First-principles data

When LaNiAl2 [No. 65] is calculated with SevenNet-l3i5 (machine-learned potential), the bulk modulus B is 79 GPa. When Ge2BiSb3Te8 [No. 8] (at p = 4.5 GPa) is calculated with PBE, the unit cell dimension a is 25.96 Å, the unit-cell edge length b is 4.173 Å, the c lattice constant is 7.343 Å, the calculated density is 7.303 g cm⁻³, the average nearest-neighbor distance ⟨d_NN⟩ is 2.942 Å and the minimum distance from Bi to its nearest neighbors is 3.025 Å. When Al3B2P2As3 [No. 160] ((11-20) in-plane biaxial strain of -3%, no out-of-plane cell relaxation) is calculated with PBE, the orientationally averaged effective hole mass (harmonic average) is 0.322 m_e, the strain energy is 25.76 meV atom⁻¹ and the mean biaxial stress (tension positive) is -7.814 GPa. When cubic BaZrO3 (ε_[111] = +2.4%, uniaxial) is calculated with rigid-ion Morse (force field), the lowest Γ-point phonon frequency excluding acoustic modes (imaginary reported as negative) is 121.8 cm^-1. We ran r2SCAN on paraelectric SrBi2Ta2O9 [No. 139] (-3% biaxial strain parallel to (001)) and found that its orientationally averaged effective hole mass (harmonic average) is 1.740 m_e and its mean biaxial stress (tension positive) is -11.66 GPa. When Ti2WNiSi4 [No. 6] ((001) in-plane biaxial strain of +2.4%, no out-of-plane cell relaxation) is calculated with PBEsol, the average nearest-neighbor distance ⟨d_NN⟩ is 2.419 Å, the minimum distance from W to its nearest neighbors is 2.591 Å and the longest W bond length in the first coordination shell is 3.266 Å. When Hf2ZrTiSi4 [No. 6] is calculated with TPSS (remark: doubtful: it includes the strain energy of another functional's geometry), the ΔH_f is -0.88 eV atom⁻¹. When hexagonal La2O3 [No. 164] (+1% biaxial strain parallel to (0001)) is calculated with PBE (remark: without LO-TO splitting), the highest optical phonon frequency at Γ is 425 cm^-1. In experiments on unstrained La2O3 (P-3m1), the highest zone-centre phonon is 408 cm⁻¹ (single crystal, Raman spectroscopy). When w-BN is calculated with LDA, the bulk modulus B is 405 GPa. In experiments on it, the bulk modulus is 390 GPa (wurtzite, angle-dispersive XRD). We ran r2SCAN on LaHfNO2 [No. 51] (at p = 12 GPa) and found that its unit cell dimension a is 5.811 Å, its unit-cell edge length b is 3.899 Å, its c lattice constant is 5.838 Å, its calculated density is 9.124 g cm⁻³, its average nearest-neighbor distance ⟨d_NN⟩ is 2.114 Å and its minimum distance from O to its nearest neighbors is 1.996 Å. We ran PBEsol on Bi2MnAlO6 [No. 38] and found that its calculated density is 8.449 g cm⁻³, its average nearest-neighbor distance ⟨d_NN⟩ is 1.945 Å, its unit cell dimension a is 7.559 Å, its unit-cell edge length b is 5.467 Å, its c lattice constant is 5.668 Å and its average nearest-neighbor distance at the 4-coordinate Mn site is 1.941 Å. We ran MACE-MPA-0 (machine-learned potential) on Nb2MoSi6 [C222] and found that its bulk modulus B is 231 GPa. We ran PET-OMat-S (machine-learned potential) on Ru2TiAl3 [No. 47] (remark: without LO-TO splitting) and found that its highest optical phonon frequency at Γ is 381 cm^-1. When alpha-SnO (-1.5% biaxial strain parallel to (001)) is calculated with PBE+D3(BJ), the lowest Γ-point phonon frequency excluding acoustic modes (imaginary reported as negative) is 114.0 cm^-1. We ran PBEsol on SnSi3Ge4 [I212121] and found that its ΔH_f is 0.04 eV atom⁻¹. We ran PBEsol on CuMnSeTe [No. 160] (remark: not the ground state) and found that its calculated density is 7.124 g cm⁻³, its average nearest-neighbor distance ⟨d_NN⟩ is 2.617 Å, its unit cell dimension a is 3.753 Å, its c lattice constant is 18.64 Å and its average nearest-neighbor distance at the 6-coordinate Mn site is 2.681 Å. When ScBiO3 [No. 161] is calculated with WC (remark: doubtful), the orientationally averaged effective hole mass (harmonic average) is 2.377 m_e. We ran PBE on monoclinic YNbO4 and found that its mean atomic volume is 12.6 Å³ per atom. In experiments on it, the volume is 12.22 Å³/atom (diffraction). When ordered TiCl1.5I1.5 [No. 38] (ε_[100] = +1%, uniaxial) is calculated with PBE+D3(BJ), the longest Ti bond length in the first coordination shell is 3.119 Å and the mean lateral strain ε_lat is -0.146 %. When YSc4N5 [R-3m] is calculated with SevenNet-0 (machine-learned potential), the mean atomic volume is 12.2 Å³ per atom. We ran LDA on GaMgInO4 [No. 160] and found that its calculated E_gap is 2.25 eV. We ran PET-OMat-S (machine-learned potential) on ordered ZrSe0.5Te1.5 [No. 164] (P-3m1-ordered, unlike-pair fraction 5%) (remark: doubtful: it includes the strain energy of another functional's geometry) and found that its ΔH_f is -0.88 eV atom⁻¹. We ran GFN1-xTB (tight binding) on InGaN2 [P3m1] (+1.2% biaxial strain in the (0001) plane) and found that its mean atomic volume is 15.2 Å³ per atom. When ZrZnP [P-62m] (-1.2% uniaxial strain along [0001]) is calculated with PBEsol, the mean atomic volume is 15.5 Å³ per atom.